DFT results

According to rigid-ion Morse (force field), BaSrTi2O6 [P4mm, No. 99] (+2% biaxial (110) strain at constant perpendicular cell length) (remark: doubtful) has an E_strained − E_unstrained of 11.80 meV per atom and an average in-plane stress (tensile positive) of 7.239 GPa.
At the PBEsol level, B5P2As2Sb [I-4m2, No. 119] shows a mean atomic volume of 13.6 Å^3/atom.
At the MACE-MPA-0 (machine-learned potential) level, Pd2Ge [Pnma, No. 62] shows a mean atomic volume of 15.5 Å^3/atom.
At the PBE level, PtAuSn8 [C222, No. 21] (remark: without LO-TO splitting) shows a highest-frequency Γ mode without LO–TO splitting of 138 1/cm.
At the PBE level, TaVO5 [I4mm, No. 107] shows a unit-cell edge length a of 5.137 Å, a unit-cell parameter c of 9.215 Å, a volumetric mass density of 4.259 g/cm3 and an average distance from each atom to its closest neighbor of 1.814 Å.
According to r2SCAN, Na3PaF8 [I4/mmm] (+2.4% uniaxial strain along [001], other dimensions held) (remark: doubtful) has a hole effective mass (harmonic mean over directions) of 3.009 m_e.
According to LDA, C40 WSi2 ((11-20) in-plane biaxial strain of -2%) has a theoretical band gap Eg of 0.00 eV. In the lab, WSi2 (hexagonal, P6222) shows a band gap of 0.4 eV (film, thermal gap from intrinsic region above 800 K, metastable phase, sheet resistivity vs temperature).
At the PBE level, bcc V (P = 5 GPa) shows a theoretical band gap Eg of 0.00 eV. As measured, V (Im-3m) at ambient pressure has a band gap of 0 eV (a metal, no gap).
According to HSE06, SnZrWSe6 [P3m1, No. 156] has a theoretical band gap Eg of 0.00 eV.
At the PET-OMat-S (machine-learned potential) level, FeCo2NiB4 [Pm, No. 6] shows a formation energy from the elements of -0.34 eV/atom.
According to PBEsol, In [I4/mmm, No. 139] has a K0 of 45 GPa. In the lab, In (I4/mmm) shows a bulk modulus of 41.1 GPa (tetragonal, 298 K).
According to LDA, MgCdHg3ZnTe6 [P1] has a mean atomic volume of 32.1 Å^3/atom.
According to GFN1-xTB (tight binding), GeSi2 [Imm2, No. 44] (P = 1 GPa) has a theoretical smallest valence-to-conduction band gap at the same k-point of 0.675 eV.
According to GLLB-SC, erniggliite (Tl2As2SnS6) (+2.4% biaxial (0001) strain at constant perpendicular cell length) has an effective mass of electrons of 0.43 m_e.
At the PBEsol level, K2NiF4-type Ba2RuO4 [I4/mmm, No. 139] (uniaxial [100] strain of -1%) shows a density of states N(E) averaged over approximately EF ± 0.2 eV of 0.554 states/eV per atom, an E_strained − E_unstrained of 0.377 meV per atom and a stress along the uniaxial loading direction (positive for tension) of -1.003 GPa.
At the HSE06@PBE level, open-framework Si (Si24) [Cmcm, No. 63] ((100) in-plane biaxial strain of -1.5%) shows a theoretical band gap Eg of 0.89 eV. As measured, unstrained Si (orthorhombic o-Si24 (CAS zeolite type), Cmcm) has a band gap of 1.3 eV (quasidirect, approximate).